Computed values

According to r2SCAN, Ir3Ag4Cu (P2/m) (on the lattice of Co3Ag4Cu) has an optical reflectance for 589 nm light of 70.01 %, an index of refraction at 589 nm of 2.292, a k at 589 nm of 4.442, an index of refraction at 193 nm of 1.205 and a k at 193 nm of 1.637.

According to LDA, trigonal I6NbV (P-31m) (-1.5% uniaxial strain along [11-20]) has a magnetic moment per atom of 0.37 μB per atom.

According to r2SCAN, monoclinic Ge5SiZr6 (C2) has a DOS within ~0.4 eV of EF of 0.348 states/eV per atom.

At the Stillinger-Weber (force field) level, monoclinic Hg2SSe5Zn4 (Cm) shows a Voigt–Reuss–Hill shear modulus of 25.66 GPa, a Hill-averaged Young's modulus of 67.90 GPa, a polycrystalline Poisson's ratio ν (Hill average) of 0.323, a polycrystalline longitudinal elastic wave velocity vl of 3.952 km s⁻¹, a shear sound speed (polycrystalline) of 2.021 km s⁻¹ and a ΘD (elastic) of 233.7 K.

At the rev-vdW-DF2 level, rhombohedral Se2Ta (R-3m) (-0.8% biaxial strain in the (0001) plane) shows an average volume per atom of 22.0 Å3/atom. In experiments on unstrained Se2Ta (P63/mmc), the volume is 21.58 Å³/atom (diffraction).

According to PET-OMat-S (machine-learned potential), tetragonal Pd5SiV (P4/mmm) has an average volume per atom of 15.1 Å3/atom.

According to SOGGA11, tetragonal AlGa2InSb4 (P-42m) has a calculated Eg (direct) of 0.240 eV.

According to MACE-MPA-0 (machine-learned potential), Pd5Cu3 (P4/mmm) has an average volume per atom of 14.3 Å3/atom.

According to LDA, tetragonal ordered Cd0.5Hg0.5S (P4/mmm) has a DOS within ~0.2 eV of EF of 0.273 states/eV per atom, an average band velocity magnitude at EF of 5.953 10⁵ m/s, a Voigt–Reuss–Hill shear modulus of 36.43 GPa, a Hill-averaged Young's modulus of 96.60 GPa, a C11 of 139.8 GPa and a C12 of 79.01 GPa.

According to PBEsol, monoclinic Bi3Fe2O9Sc (C2/m) has a calculated band gap Eg of 0.00 eV.

According to AM05, YRh2GaPb (P4/nmm) (remark: doubtful: it includes the strain energy of another functional's geometry) has a formation energy of -0.49 eV/atom.

According to MACE-MPA-0 (machine-learned potential), monoclinic AgGe2Pd8 (C2/m) has a Voigt–Reuss–Hill shear modulus of 38.78 GPa, a Hill-averaged Young's modulus of 105.9 GPa, a polycrystalline Poisson's ratio ν (Hill average) of 0.365, a polycrystalline longitudinal elastic wave velocity vl of 4.143 km s⁻¹, a shear sound speed (polycrystalline) of 1.911 km s⁻¹ and a ΘD (elastic) of 256.0 K.